Computed values

When rock-salt PbSe is calculated with SevenNet-l3i5 (machine-learned potential), the volume per atom is 30.1 Å³ per atom. Measurements on PbSe (Fm-3m) find a volume of 28.71 Å³/atom (diffraction).
When gallium aluminum oxide (GaAlO₃) (R3c) (ε_[11̄00] = +1%, uniaxial) is calculated with MACE-MPA-0 (machine-learned potential), the volume per atom is 9.4 Å³ per atom.
When alpha-cristobalite SiO2 (P41212) is calculated with PBE+D3(BJ), the volume per atom is 13.0 Å³ per atom. Measurements on it find a volume of 14.11 Å³/atom (10 K, diffraction).
We ran DFT-PBE on Sm2CrFe3 (P63/mmc) and found that its volume per atom is 16.8 Å³ per atom.
When tin platinum sulfide (SnPtS₄) (P2/m) is calculated with PET-OMat-S+D3(BJ) (machine-learned potential), the volume per atom is 19.8 Å³ per atom.
When nickel boride (Ni₄B₃) (C2/c) (ε_biax = +2% in the (001) plane) is calculated with DFT (LDA), the volume per atom is 8.2 Å³ per atom. As measured, unstrained Ni4B3 (C2/c) has a volume of 8.52 Å³/atom (diffraction).
When lanthanum manganese germanide (LaMn₂Ge₂) (I4/mmm) (spin-unpolarized) is calculated with DFT-PBEsol, the volume per atom is 17.1 Å³ per atom.
We ran DFT-PBEsol on CoPt2Si6 (Immm) (at 2.5 GPa) and found that its volume per atom is 14.5 Å³ per atom.
When InScBN₃ (P3̄m1) is calculated with DFT-r2SCAN, the volume per atom is 12.8 Å³ per atom.
We ran DFT-PBEsol on cobalt palladium silicide (CoPd₃Si₄) (P4mm) and found that its volume per atom is 13.4 Å³ per atom.
We ran PBE+D3(BJ) on Ga₂ScP₂As (P6̄m2) and found that its volume per atom is 24.2 Å³ per atom.
When the Ti-Ta-Al compound TiTaAl₆ (Cmmm) (ε_biax = +1.5% in the (010) plane) is calculated with DFT-PBE, the volume per atom is 16.4 Å³ per atom.